Simulation summary

Within r²SCAN+rVV10, Ge<sub>28</sub>Sb<sub>3</sub> (No. 160) is found to have a bulk modulus K of 65 GPa.
NiCu<sub>17</sub>P<sub>9</sub> (No. 119) was studied in DFT-r2SCAN, where its bulk modulus K equals 134 GPa.
Within DFT-r2SCAN, KSrSiTe<sub>3</sub> (No. 63) is found to have a bulk modulus K of 18 GPa.
Within DFT-r2SCAN, Ra<sub>2</sub>Zr<sub>6</sub>N<sub>9</sub> (No. 2) is found to have a bulk modulus K of 142 GPa.
TiF2 (Pnma) was studied in DFT-r2SCAN, where its bulk modulus K equals 30 GPa.
Ti<sub>5</sub>SbSe<sub>3</sub> (No. 8) was studied in r²SCAN+D3, where its bulk modulus K equals 69 GPa.
Nb<sub>4</sub>VBi<sub>2</sub> (No. 139) was studied in DFT-r2SCAN, where its bulk modulus K equals 57 GPa.
AlSi<sub>3</sub>C<sub>3</sub>N (No. 31) was studied in DFT-r2SCAN, where its bulk modulus K equals 223 GPa.
Within DFT-r2SCAN, AcRu2Ge2 (Pnma) is found to have a bulk modulus K of 120 GPa.
Within r²SCAN+rVV10, K<sub>3</sub>Na<sub>2</sub>In<sub>4</sub>I<sub>9</sub> (No. 71) is found to have a bulk modulus K of 16 GPa.
Within DFT-r2SCAN, AgCu<sub>2</sub>PtO<sub>4</sub> (No. 58) is found to have a bulk modulus K of 152 GPa.
Within r²SCAN+rVV10, Sn3O4 (Pca21) is found to have a bulk modulus K of 34 GPa.
GdSb17As6TeS35 (P1) was studied in r²SCAN+rVV10, where its bulk modulus K equals 27 GPa.
NaCu<sub>4</sub>Cd<sub>7</sub> (No. 127) was studied in DFT-PBEsol, where its bulk modulus K equals 75 GPa.
Experiment gives As4S4 (P21/c) a bulk modulus of 10.5 GPa (single crystal, hydrostatic single-crystal X-ray diffraction to 5.4 GPa). Within r²SCAN+rVV10, realgar (As4S4) (P21/c) is found to have a bulk modulus K of 14 GPa.
Measurements on SiC (phase not stated) find a bulk modulus of 224 GPa. Within r²SCAN+rVV10, SiC (No. 223) is found to have a bulk modulus K of 180 GPa.
Within r²SCAN+rVV10, Ir2Si3Se3 (R-3) is found to have a bulk modulus K of 136 GPa.
NbO(AsO<sub>4</sub>) (No. 62) was studied in DFT-r2SCAN, where its bulk modulus K equals 117 GPa.
Ta<sub>5</sub>Ni<sub>21</sub>Pt<sub>5</sub>Te<sub>10</sub> (No. 79) was studied in DFT-r2SCAN, where its bulk modulus K equals 65 GPa.
LiTlIn<sub>2</sub>Se<sub>4</sub> (No. 166) was studied in r²SCAN+rVV10, where its bulk modulus K equals 48 GPa.
Within r²SCAN+rVV10, Al<sub>2</sub>TaSe<sub>4</sub> (No. 164) is found to have a bulk modulus K of 34 GPa.
Within DFT-r2SCAN, Ti<sub>4</sub>NiAg<sub>4</sub> (No. 139) is found to have a bulk modulus K of 120 GPa.
Within DFT-r2SCAN, Co2P (Fm-3m) is found to have a bulk modulus K of 244 GPa.
Within DFT-r2SCAN, Sc4Ti9C11 (C2/m) is found to have a bulk modulus K of 179 GPa.